C15 LaCo2 (Fd-3m): calculated and measured properties

### Lattice constant a
| source | value | notes |
|---|---|---|
| measured | 7.449 Å | - |
| r2SCAN meta-GGA | 7.333 Å | calculated |